Simulation summary

WS2, 2D slab, biaxial in-plane strain ε = +1.5% by PET-OMAD-S (machine-learned potential) (remark: without LO-TO splitting) → maximum zone-center phonon frequency (no LO-TO splitting) 424 cm-1
WC-type MoN (P-6m2, No. 187), ε_biax = +2.4% in the (0001) plane by r2SCAN (remark: without LO-TO splitting) → maximum zone-center phonon frequency (no LO-TO splitting) 480 cm-1
MoS2, 2D slab, uniaxial ΔL/L0 = +1% along the in-plane direction orthogonal to a shortest lattice vector by SevenNet-l3i5 (machine-learned potential) (remark: without LO-TO splitting) → maximum zone-center phonon frequency (no LO-TO splitting) 467 cm-1
zinc-blende GeC (F-43m, No. 216) by PBE (remark: without LO-TO splitting) → maximum zone-center phonon frequency (no LO-TO splitting) 645 cm-1
AlCl3 (C2/m), +1.5% biaxial strain in the (001) plane by PBE+D3(BJ) (remark: without LO-TO splitting) → maximum zone-center phonon frequency (no LO-TO splitting) 430 cm-1
InP (Pa-3), on the lattice of InAs by r2SCAN (remark: without LO-TO splitting) → maximum zone-center phonon frequency (no LO-TO splitting) 291 cm-1 [observed: unstrained InP (zinc blende (B3), F-43m): highest zone-centre phonon 306.9 cm⁻¹ (confocal micro-Raman)]
HfO2 (P4_2/nmc, No. 137), +4.5% [001]/[100] shear strain by PBE (remark: without LO-TO splitting) → maximum zone-center phonon frequency (no LO-TO splitting) 658 cm-1 [observed: unstrained HfO2 (P21/c): highest zone-centre phonon 773 cm⁻¹ (Raman scattering)]
layered hexagonal AlN by PBE (remark: without LO-TO splitting) → maximum zone-center phonon frequency (no LO-TO splitting) 679 cm-1 [observed: AlN (F-43m): highest zone-centre phonon 646 cm⁻¹ (film, infrared spectroscopic ellipsometry)]
TaMo3 (Pm-3m, No. 221) by MACE-MPA-0 (machine-learned potential) (remark: without LO-TO splitting) → maximum zone-center phonon frequency (no LO-TO splitting) 191 cm-1
Na3K2F5 (R-3m, No. 166) by SevenNet-l3i5 (machine-learned potential) (remark: without LO-TO splitting) → maximum zone-center phonon frequency (no LO-TO splitting) 341 cm-1
ZnSe (P4/nmm, No. 129), ε_biax = +3% in the (001) plane by PET-MAD-S 1.6+D3(BJ) (machine-learned potential) (remark: without LO-TO splitting) → maximum zone-center phonon frequency (no LO-TO splitting) 234 cm-1 [observed: unstrained ZnSe (zinc blende, F-43m): highest zone-centre phonon 205 cm⁻¹ (powder, 300 K, Raman scattering)]
ZrSiC2 (R3m, No. 160) by PBEsol (remark: without LO-TO splitting) → maximum zone-center phonon frequency (no LO-TO splitting) 763 cm-1
ZrVN2 (P-3m1, No. 164), ε_biax = -3% in the (0001) plane by PBEsol (remark: without LO-TO splitting) → maximum zone-center phonon frequency (no LO-TO splitting) 622 cm-1
GaAl3N4 (P-43m, No. 215), ε_biax = -2% in the (001) plane by PBEsol (remark: without LO-TO splitting) → maximum zone-center phonon frequency (no LO-TO splitting) 726 cm-1
Ga3AlP3Sb (Pmm2, No. 25) by PET-OMAD-S (machine-learned potential) (remark: without LO-TO splitting) → maximum zone-center phonon frequency (no LO-TO splitting) 411 cm-1
AgF (Pm-3m, No. 221), under biaxial strain of +2% in the (001) plane, other dimensions fixed by PET-OMat-S (machine-learned potential) (remark: without LO-TO splitting) → maximum zone-center phonon frequency (no LO-TO splitting) 97 cm-1 [observed: unstrained AgF (NaCl structure, Fm-3m): zone-centre TO phonon 5.1 THz]
Fe4Co3Ni (Cmmm, No. 65) by MEAM (force field) (remark: without LO-TO splitting) → maximum zone-center phonon frequency (no LO-TO splitting) 304 cm-1
rhombohedral Bi2Se3 (R-3m, No. 166) by PBE+D3 (remark: without LO-TO splitting) → maximum zone-center phonon frequency (no LO-TO splitting) 178 cm-1 [observed: highest zone-centre phonon 173 cm⁻¹ (Raman)]
LaTeCl (P4/nmm), -3.6% uniaxial strain along [110], other dimensions held by PBEsol (remark: without LO-TO splitting) → maximum zone-center phonon frequency (no LO-TO splitting) 271 cm-1
Zn6WO8 (Fm-3m, No. 225) by LDA (remark: without LO-TO splitting) → maximum zone-center phonon frequency (no LO-TO splitting) 601 cm-1
MgZnSe2 (R-3m), at 1.5 GPa by PBE (remark: without LO-TO splitting) → maximum zone-center phonon frequency (no LO-TO splitting) 267 cm-1
Hg2SSe (P3m1) by Stillinger-Weber (force field) (remark: without LO-TO splitting) → maximum zone-center phonon frequency (no LO-TO splitting) 339 cm-1
Ga3Al (I4/mmm) by LDA (remark: without LO-TO splitting) → maximum zone-center phonon frequency (no LO-TO splitting) 198 cm-1
GaB3N2As2 (P3m1, No. 156) by GFN1-xTB (tight binding) (remark: without LO-TO splitting) → maximum zone-center phonon frequency (no LO-TO splitting) 822 cm-1
YNbO4 (Cmmm, No. 65), at a pressure of 3 GPa by MACE-MPA-0 (machine-learned potential) (remark: without LO-TO splitting) → maximum zone-center phonon frequency (no LO-TO splitting) 759 cm-1 [observed: YNbO4 (M fergusonite (monoclinic), C2/c) at ambient pressure: highest zone-centre phonon 832 cm⁻¹ (Raman-active modes only, Raman spectroscopy)]
CoCu2 (P-3m1, No. 164) by EAM (force field) (remark: without LO-TO splitting) → maximum zone-center phonon frequency (no LO-TO splitting) 255 cm-1
PrBiTe2Cl2 (P4mm, No. 99) by MACE-MPA-0+D3(BJ) (machine-learned potential) (remark: without LO-TO splitting) → maximum zone-center phonon frequency (no LO-TO splitting) 252 cm-1
Au2Ga (I4/mmm, No. 139) by MACE-MPA-0 (machine-learned potential) (remark: doubtful: it relaxed to a cell whose proportions differ from the given one's by over 8%; without LO-TO splitting) → maximum zone-center phonon frequency (no LO-TO splitting) 135 cm-1
β-GaSe (P63/mmc), +1.6% biaxial strain in the (0001) plane by vdW-DF-cx (remark: without LO-TO splitting) → maximum zone-center phonon frequency (no LO-TO splitting) 295 cm-1 [observed: unstrained GaSe (hexagonal layered (beta), P63/mmc): highest zone-centre phonon 306.4 cm⁻¹ (single crystal, Raman scattering)]
HfTiO4 (I-4m2, No. 119) by PBEsol (remark: without LO-TO splitting) → maximum zone-center phonon frequency (no LO-TO splitting) 684 cm-1
KLa2TaO6 (P4mm, No. 99) by MACE-MPA-0 (machine-learned potential) (remark: without LO-TO splitting) → maximum zone-center phonon frequency (no LO-TO splitting) 732 cm-1
Na3BiO4 (Cmmm, No. 65), ε_biax = -0.8% in the (001) plane by PET-OMat-S (machine-learned potential) (remark: without LO-TO splitting) → maximum zone-center phonon frequency (no LO-TO splitting) 534 cm-1